GW (G₀W₀@PBEsol) run on monoclinic Al₂PAs (No. 11), with the lattice vectors of Ga₂PAs finished: calculated minimum vertical band gap = 0.775 eV
optB86b-vdW run on In2AlGaSe4 (Cm) finished: calculated minimum vertical band gap = 1.112 eV
MGGAC run on monoclinic YLaLi₂Se₄ (No. 10) finished: calculated minimum vertical band gap = 2.430 eV
DFT-PBEsol run on rhombohedral Al₄PAs₂Sb (No. 160), under uniaxial strain of +1% in the [0001] direction finished: calculated minimum vertical band gap = 0.575 eV
DFT-HSE06 run on monoclinic Mg₂BaCs₂S₄ (No. 12) finished: calculated minimum vertical band gap = 3.496 eV
DFT-HSE06 run on cubic SnS₂ (No. 227), +3.6% shear, axes [001] and [110] finished: calculated minimum vertical band gap = 2.073 eV [measured: unstrained SnS2 (P-3m1): smallest direct gap 2.88 eV (optical measurement)]
DFT-HSE06 run on MgCdSSe (R3m) finished: calculated minimum vertical band gap = 2.330 eV
DFT (LDA) run on orthorhombic Al₄GaPAs₄ (No. 44), P = 1.5 GPa finished: calculated minimum vertical band gap = 1.500 eV
DFT-HSE06 run on rhombohedral AlAgS₂ (No. 166), -1% biaxial strain parallel to (0001) finished: calculated minimum vertical band gap = 3.051 eV [measured: unstrained AlAgS2 (chalcopyrite, I-42d): band gap 3.13 eV]
MS0 run on tetragonal AgLuSr₂F₈ (No. 139) finished: calculated minimum vertical band gap = 3.604 eV
DFT-HSE06 run on monoclinic Ga₂In₂AsP₂Sb (No. 3), -2% biaxial strain parallel to (100) finished: calculated minimum vertical band gap = 0.710 eV
TM run on trigonal Li₂GeF₆ (No. 162) finished: calculated minimum vertical band gap = 6.252 eV
DFT-HSE06 run on orthorhombic InCsSe (No. 63) finished: calculated minimum vertical band gap = 0.193 eV
DFT-PBEsol run on HgMoO4 (C2/c), +1.2% biaxial strain in the (100) plane finished: calculated minimum vertical band gap = 2.461 eV
DFT-r2SCAN run on trigonal Mg₂CaP₂ (No. 164) finished: calculated minimum vertical band gap = 2.806 eV
WC run on monoclinic Sc₂SrBaSe₆ (No. 8) finished: calculated minimum vertical band gap = 1.859 eV